Computed values

Q: What does WC give for tetragonal NbScBa2O6 (P4/mmm)?
A: The calculated direct band gap is 0.695 eV.

Q: What does PBEsol give for rhombohedral Ti3HfO8 (R-3m)?
A: The density ρ is 6.553 g/cm³, the mean NN distance is 2.044 Å, the unit cell dimension a is 3.457 Å, the c lattice constant is 33.07 Å and the ⟨dNN⟩ (Ti site, 8-fold coordination) is 2.081 Å.

Task: estimate the LDA result for tetragonal Co6WAl (P4/mmm).
Answer: density ρ 11.00 g/cm³, mean NN distance 2.455 Å, unit cell dimension a 3.517 Å, c lattice constant 6.886 Å and ⟨dNN⟩ (W site, 12-fold coordination) 2.478 Å

Q: What does CHGNet 0.3.0 (machine-learned potential) give for monoclinic In3AlSc2Y2N8 (P2) (uniaxial [001] strain of -1.5%)?
A: The volume is 12.8 Å3/atom.

Task: estimate the PBE result for Pb3HfTi2O9 (P4mm).
Answer: compression modulus 60 GPa

Task: estimate the PBEsol result for monoclinic K2ClBr (C2/m) (remark: without LO-TO splitting).
Answer: highest phonon wavenumber at q = 0 (without LO–TO splitting) 150 cm⁻¹

As measured, MgGeN2 (Pna21) has a band gap of 4.28 eV (film, optical transmittance).
Q: What does GW (G0W0 from PBE) give for MgGeN2 (P3m1) (-1.5% uniaxial strain along [0001])?
A: The calculated direct band gap is 1.343 eV.

Q: What does SevenNet-0 (machine-learned potential) give for orthorhombic InScYN3 (Imm2)?
A: The lowest zone-center optical phonon frequency (negative if imaginary) is 120.3 cm⁻¹.